Q: What does PET-OMAD-S (machine-learned potential) give for alpha-GaN (+0.75% isotropic strain within the (0001) plane)?
A: The mean phonon thermal conductivity κ$_{ph}$ at a temperature of 300 K is 189.8 W m-1 K-1, the lattice thermal conductivity perpendicular to the c axis at 300 K is 191.8 W m-1 K-1, the c-axis κ$_{lat}$ at 300 K is 185.9 W m-1 K-1 and the direction-averaged lattice contribution to the thermal conductivity at 300 K with every element isotopically pure is 250.4 W m-1 K-1.
When GaN (P63mc) is measured, the thermal conductivity is 2 W/(cm K) (single crystal, 1e+18 carriers per cm³, in the basal plane, 298 K, n-type, laser flash). When unstrained GaN (P63mc) is measured, the thermal conductivity is 210 W/(m K) (300 K). When unstrained GaN (wurtzite, P63mc) is measured, the thermal conductivity is 225 W/(m K) (along c, low defect density, natural isotopes).

Q: What does PET-OMat-S (machine-learned potential) give for hexagonal Be (P6$_{3}$/mmc)?
A: The bulk modulus B is 120 GPa.
When it is measured, the bulk modulus is 109 GPa (298 K).

Task: estimate the DFT-HSE06 result for trigonal SrCd$_{2}$As$_{2}$ (P$\bar{3}$m1).
Answer: calculated bandgap 1.02 eV

Task: estimate the MACE-MPA-0 (machine-learned potential) result for rock-salt LiCl (Fm-3m).
Answer: volume per atom 17.4 Å3/atom
Experiment gives LiCl (Fm-3m) a volume of 17.00 Å³/atom (diffraction).

Task: estimate the DFT-PBEsol result for tetragonal MgZn$_{2}$S$_{3}$ (I$\bar{4}$m2).
Answer: orientationally averaged effective hole mass (harmonic average) 0.453 m₀

Q: What does B3PW91 give for GaBPSb (P3m1)?
A: The calculated bandgap is 1.73 eV.

Q: What does DFT (LDA) give for hexagonal Na3Sb (P63/mmc) (-2% biaxial strain in the (0001) plane)?
A: The calculated bandgap is 0.54 eV.
As measured, unstrained Na3Sb (α, P63/mmc) has a band gap of 1.1 eV.

Task: estimate the r2SCAN+rVV10 result for chalcopyrite CuInSe$_{2}$ (I$\bar{4}$2d) (remark: doubtful: so small a gap may close between the k-points).
Answer: calculated bandgap 0.02 eV
When CuInSe2 (I-42d) is measured, the band gap is 1.04 eV (298 K).

Q: What does DFT-PBEsol give for γ-TiCu (P4/nmm) (+2% biaxial strain in the (001) plane)?
A: The lattice strain Δd/d$_{0}$ of the (001) planes is -2.069 %.

Q: What does DFT-PBEsol give for fluorite-type VH$_{2}$?
A: The a-axis length is 4.164 Å, the density is 4.872 g/cm³ and the mean nearest-neighbour distance is 1.803 Å.
Experimentally, VH2 (Fm-3m) has a = 4.24 Å (γ, fcc dihydride) and a density of 4.51 g/cm³.

Task: estimate the DFT-PBEsol result for tetragonal YGaN$_{2}$ (P$\bar{4}$m2) (P = 7.5 GPa) (remark: without LO-TO splitting).
Answer: ω$_{max}$(Γ) 635 cm⁻¹

Q: What does PBEsol+D3 give for trigonal ordered Ga$_{0.5}$Al$_{0.5}$N (P3m1) (-1% isotropic strain within the (11$\bar{2}$0) plane)?
A: The average electron effective mass is 0.24 m₀.